Calculated properties

| Formula | Symmetry | Case | Theory | Remark | Result | experiment |
|---|---|---|---|---|---|---|
| Ga$_{3}$PAs$_{2}$ | P3m1 | bismuth-for-arsenic substitution (site 1 of 2), +0.5% (0001) biaxial strain ({111} of the parent cubic lattice), 12.5% Bi-doped | DFT-PBE | - | lattice constant a 4.025 Å; lattice constant c 9.928 Å; mean distance from the doped site to its 4 nearest neighbours 2.647 Å; change in volume per atom 1.405 % | - |
| AlCu | C2/m | (001)-oriented surface, 21.6 Å thick film | DFT-PBE | - | density of states within about 0.2 eV of the Fermi level 0.308 states/eV per atom | - |
| Hg2SiO4 | Fddd | - | DFT-r2SCAN | - | calculated widest gap near the Fermi level 1.609 eV; calculated gap between filled and empty levels 1.609 eV | - |
| fcc gold | - | (111)-oriented surface, 7.2 Å thick film | DFT (LDA) | doubtful: it includes the strain energy of another functional's geometry | surface energy 1.24 J/m2 | Au (Fm-3m): mean surface energy 1.37 J/m² |
| Nb4CP3 | P3m1 | - | r2SCAN+rVV10 | - | density of states within about 0.4 eV of the Fermi level 0.466 states/eV per atom | - |
| MoReS$_{4}$ | Pm | - | PET-OMat-S (machine-learned potential) | doubtful: it includes the strain energy of another functional's geometry | energy of formation -0.59 eV/atom | - |
| nickel monoaluminide (NiAl) | C2/m | (100)-oriented surface, 5.3 Å thick film | DFT-PBEsol | - | density of states within about 0.2 eV of the Fermi level 0.701 states/eV per atom | - |
| Si$_{2}$CN$_{4}$ | Aea2 | (100)-oriented surface, 11.0 Å thick film | DFT-PBEsol | - | ionization energy 6.61 eV | - |
| HfZrN2 | P-6m2 | - | DFT-PBEsol | - | lowest optical phonon at the zone centre (negative if imaginary) 166.7 cm⁻¹ | - |
| Cs3TlSn2Cl12 | P-4m2 | - | DFT-r2SCAN | doubtful | hole mass (harmonic mean over directions) 1.905 m_e | - |
| Mo$_{2}$NbReS$_{8}$ | - | 2D slab | DFT-PBEsol | - | mean distance to the nearest neighbour 2.388 Å; height between the outermost atoms 3.174 Å; lattice constant a 6.305 Å; lattice constant b 10.92 Å; mean distance from Re to its 6 nearest neighbours 2.378 Å; mean distance from Nb to its 6 nearest neighbours 2.433 Å | - |
| W3Cr2MoN6 | R3 | - | DFT-r2SCAN | - | calculated band gap 0.00 eV | - |
| platinum ditelluride (PtTe$_{2}$) | P$\bar{3}$m1 | (11$\bar{2}$0)-oriented surface, 8.1 Å thick film | DFT-PBE | doubtful | density of states within about 0.2 eV of the Fermi level 0.682 states/eV per atom | - |
| In$_{2}$GaSe$_{3}$ | Cm | 2D slab, N = 2 layers | PBE+D3(BJ) | - | electron affinity 4.45 eV | - |
| ZnSiN2 | R3m | - | DFT-PBEsol | without LO-TO splitting | top optical phonon 1005 cm-1 | - |
| sulvanite-type Cu3TaSe4 | P-43m | neutral Cu vacancy, 32-atom cell | DFT (LDA) | - | calculated widest gap near the Fermi level 1.522 eV; calculated gap between filled and empty levels 0.000 eV | undoped Cu3TaSe4 (P-43m): band gap 2.35 eV |
| wurtzite zinc monosulfide | - | (10$\bar{1}$0)-oriented surface, 16.7 Å thick film | DFT-PBEsol | - | ionization energy 6.05 eV | ZnS (phase not stated): ionisation energy 7.6 eV |
| ZrPbGeSiO$_{8}$ | I$\bar{4}$ | - | MACE-MPA-0+D3(BJ) (machine-learned potential) | - | elastic constant C44 56.17 GPa; highest zone-centre vibration of the computed cell 797.6 cm⁻¹; energy of mixing from Zr2GeSiO8 and Pb2GeSiO8 in the I-4 structure 8.012 meV/atom; Poisson's ratio (Hill average) 0.334; longitudinal speed of sound in a polycrystal 6.378 km/s; transverse speed of sound in a polycrystal 3.188 km/s | - |
| BiSbSeTe2 | C2/m | - | PBE+D3(BJ) | - | energy of formation -0.25 eV/atom | - |
| zinc-blende indium monoantimonide | - | (110)-oriented surface, 7.0 Å thick film | HSE06+D3(BJ) | - | ionization energy 4.97 eV | ionisation energy 4.77 eV (single crystal, (110) face, photoelectric threshold) |
| TiSiC$_{2}$ | R3m | (11$\bar{2}$0)-oriented surface, 4.8 Å thick film | DFT-PBEsol | - | electron affinity 4.11 eV | - |
| W$_{3}$MoTe$_{8}$ | Pmm2 | bromine-for-tellurium substitution (site 3 of 4), site fraction 1/16 | r2SCAN+D3(BJ) | - | lattice constant a 3.527 Å; lattice constant b 14.20 Å; lattice constant c 6.076 Å; mean distance from the doped site to its 3 nearest neighbours 2.617 Å; change in volume per atom -0.532 % | - |
| InGaAlAs$_{3}$ | P3m1 | (11$\bar{2}$0)-oriented surface, 8.2 Å thick film | PBE+D4 | - | surface energy 0.75 J/m2 | - |
| HfMoC | Pnma | neutral Mo vacancy, 24-atom cell | vdW-DF2 | - | density of states within about 0.4 eV of the Fermi level 0.595 states/eV per atom | - |